{"formula": "Ca3PSb", "sg": "Pmm2", "case": "-0.75% biaxial strain in the (010) plane", "xc": "HSE06@PBE", "calculated smallest direct gap [eV]": 0.920}
{"formula": "rhombohedral Al2 O3", "sg": "R3m, no. 160", "xc": "GW (G₀W₀@PBE)", "calculated smallest direct gap [eV]": 6.698, "expt.": "Al2 O3 (sapphire, R-3c): band gap 9.0 eV (300 K)"}
{"formula": "tetragonal Mg1 O1", "sg": "P4₂/mnm, no. 136", "xc": "DFT (LDA)", "calculated smallest direct gap [eV]": 3.551, "expt.": "Mg1 O1 (Fm-3m): band gap 7.8 eV (direct)"}
{"formula": "rhombohedral Al1 In1 Lu1 O6 Sc1", "sg": "R3, no. 146", "xc": "r²SCAN0", "calculated smallest direct gap [eV]": 6.556}
{"formula": "orthorhombic O4 Si1 Ti1", "sg": "Cmmm, no. 65", "xc": "RPBE", "calculated smallest direct gap [eV]": 1.154}
{"formula": "rhombohedral ordered Cd₀.₅Mg₀.₅S₀.₅Se₀.₅", "sg": "R3m, no. 160", "xc": "DFT-HSE06", "calculated smallest direct gap [eV]": 2.863}
{"formula": "rhombohedral Ag1 F2 H1", "sg": "R-3m, no. 166", "xc": "GW (G₀W₀@PBE)", "calculated smallest direct gap [eV]": 4.803}
{"formula": "hexagonal B1 N1", "sg": "P6₃/mmc, no. 194", "case": "+3.6% biaxial strain in the (0001) plane, other dimensions held", "xc": "HSE03", "calculated smallest direct gap [eV]": 4.359, "expt.": "B1 N1 (hexagonal (h-B1 N1), P63/mmc): smallest direct gap 6.4 eV (film, 300 K, photocurrent spectroscopy)"}
{"formula": "monoclinic Al1 B1 N2", "sg": "Cm, no. 8", "case": "+3% uniaxial strain along [010]", "xc": "DFT-PBEsol", "calculated smallest direct gap [eV]": 2.980}
{"formula": "t-ZrO₂", "case": "-1.5% biaxial strain in the (001) plane, other dimensions held", "xc": "HSE06@PBE", "calculated smallest direct gap [eV]": 6.292, "expt.": "ZrO2 (tetragonal, P42/nmc): smallest direct gap 5.87 eV (film, nanostructure, 5 nm layers in Al2O3 nanolaminate, Al2O3 absorption subtracted, optical transmission and reflection)"}
{"formula": "tetragonal Cl3 Nb1 O1", "sg": "P-42₁m, no. 113", "case": "+3.6% uniaxial strain along [100], other dimensions held", "xc": "rev-vdW-DF2", "calculated smallest direct gap [eV]": 2.808}
{"formula": "α-GaHO₂", "sg": "Pnma, no. 62", "xc": "DFT-PBE", "calculated smallest direct gap [eV]": 3.313, "expt.": "GaHO2 (α, orthorhombic, Pnma): optical gap 5.27 eV (direct allowed, sol-gel film on quartz annealed at 300 C, UV-VIS absorption)"}
{"formula": "BeSc3PS4", "sg": "P-43m", "xc": "GW (G₀W₀@PBE)", "calculated smallest direct gap [eV]": 2.291}
{"formula": "rhombohedral ordered ScIn₀.₅Ga₀.₅O₃", "sg": "R3, no. 146", "xc": "DFT-PBEsol", "calculated smallest direct gap [eV]": 3.891}
{"formula": "monoclinic Cd2 Mg1 Se3", "sg": "P2₁, no. 4", "case": "-1% uniaxial strain along [010]", "xc": "DFT-r2SCAN", "calculated smallest direct gap [eV]": 1.774}
{"formula": "tetragonal Al4 N1 P2 Sb1", "sg": "P-4m2, no. 115", "xc": "DFT-PBEsol", "remark": "doubtful: the gap is so narrow that the bands may be crossed or inverted", "calculated smallest direct gap [eV]": 0.121}
{"formula": "tetragonal Ge1 O4 Zr1", "sg": "I-4m2, no. 119", "xc": "HSEsol", "calculated smallest direct gap [eV]": 5.341}
{"formula": "Mo3WS8", "sg": "Imm2", "case": "-2% biaxial strain in the (010) plane", "xc": "r²SCAN+D3(BJ)", "calculated smallest direct gap [eV]": 1.607}
{"formula": "monoclinic ordered Ga₁.₅Al₀.₅BN₃", "sg": "Cm, no. 8", "xc": "DFT-HSE06", "calculated smallest direct gap [eV]": 4.094}
{"formula": "orthorhombic Al3 In1 N6 Sc2", "sg": "Amm2, no. 38", "case": "on the lattice of Sc2InGa3N6", "xc": "DFT-PBE", "calculated smallest direct gap [eV]": 0.975}
{"formula": "GaAl3N4", "sg": "P3m1", "xc": "GW (G₀W₀@PBE)", "calculated smallest direct gap [eV]": 4.836, "expt.": "GaAl3N4 (alloy, P63mc): band gap 5.2 eV (film, doped, 295 K, photoluminescence)"}
{"formula": "MgZnO2", "sg": "Pmn21", "case": "-2.4% uniaxial strain along [001], other dimensions held", "xc": "DFT-PBEsol", "calculated smallest direct gap [eV]": 1.855, "expt.": "MgZnO2 (alloy, P63mc): band gap 4.5 eV (film)"}
{"formula": "tetragonal ordered Ba₀.₅Sr₀.₅HfO₃", "sg": "P4/mmm, no. 123", "case": "+2% uniaxial strain along [110]", "xc": "GLLB-SC", "calculated smallest direct gap [eV]": 6.715}
{"formula": "monoclinic ordered Ga₀.₅In₁.₅O₃", "sg": "Cm, no. 8", "case": "+1.6% biaxial strain in the (001) plane", "xc": "DFT-PBE", "calculated smallest direct gap [eV]": 1.052}